BP (space group #194); LDA; volume 15.6 Å³/atom [observed: BP (F-43m): volume 11.68 Å³/atom (diffraction)]
EuSb2S4 (space group #62); PBE+U; volume 24.7 Å³/atom
LiZn2 (space group #191); GGA-PBEsol; volume 14.3 Å³/atom
Ba2Fe4P3Br3 (space group #38), +3% axial strain in the [100] direction; PET-OMat-S (machine-learned potential); volume 23.9 Å³/atom
PtPF (space group #156), at 2 GPa; optB88-vdW; volume 15.7 Å³/atom
Hg7SeSTe5 (space group #8); Stillinger-Weber (force field); volume 31.5 Å³/atom
MgZnO2 (space group #187), biaxially strained by -1.5% in the (10-10) plane; PBE+U; volume 11.1 Å³/atom
NiZnIn2 (space group #164); GGA-PBEsol; volume 18.8 Å³/atom
TiCu (space group #187), at 7.5 GPa; RPBE; volume 14.1 Å³/atom [observed: TiCu (P4/mmm) at ambient pressure: volume 14.08 Å³/atom (diffraction)]
HfPtS2Se2 (space group #10); MACE-MPA-0+D3(BJ) (machine-learned potential); volume 20.9 Å³/atom
HfZr2O6 (space group #5); PET-OMAD-S (machine-learned potential); volume 24.7 Å³/atom
Mg2GdCd5 (space group #63); PBE+U; volume 23.6 Å³/atom
nevskite (BiSe) (space group #164), biaxially strained by -1.6% in the (0001) plane; PET-MAD-S 1.6+D3(BJ) (machine-learned potential); volume 29.7 Å³/atom [observed: unstrained BiSe (Fm-3m): volume 26.87 Å³/atom (diffraction)]
InGaSbAs (space group #25); GGA-PBEsol; volume 28.9 Å³/atom
In2GaAlS6 (space group R3); PET-OMAD-S+D3(BJ) (machine-learned potential); volume 19.0 Å³/atom
TaVO4 (space group Cmmm); PET-OMat-S (machine-learned potential); volume 11.5 Å³/atom
KVTeO4 (space group #173); PBE+U; volume 19.0 Å³/atom
Zn6SSe3Te2 (space group P3m1), at 1.5 GPa; GGA-PBE; volume 24.2 Å³/atom
tetragonal CsO2, biaxially strained by -2.4% in the (001) plane; LDA; volume 19.9 Å³/atom [observed: unstrained CsO2 (I4/mmm): volume 24.55 Å³/atom (diffraction)]
Ba2SnTiO6 (space group P4/mmm), +0.8% biaxial strain in the (001) plane; r²SCAN; volume 13.6 Å³/atom
CdCoO3 (space group #221); SevenNet-l3i5 (machine-learned potential); volume 10.7 Å³/atom
InGaO3 (space group #161); SevenNet-l3i5 (machine-learned potential); volume 11.5 Å³/atom [observed: InGaO3 (P63/mmc): volume 11.42 Å³/atom (diffraction)]
Au2O3 (space group #43), at 6 GPa; GGA-PBEsol; volume 12.4 Å³/atom [observed: Au2O3 (Fdd2) at ambient pressure: volume 12.95 Å³/atom (diffraction)]
La2RuAlO6 (space group P4/mmm); r²SCAN; volume 11.7 Å³/atom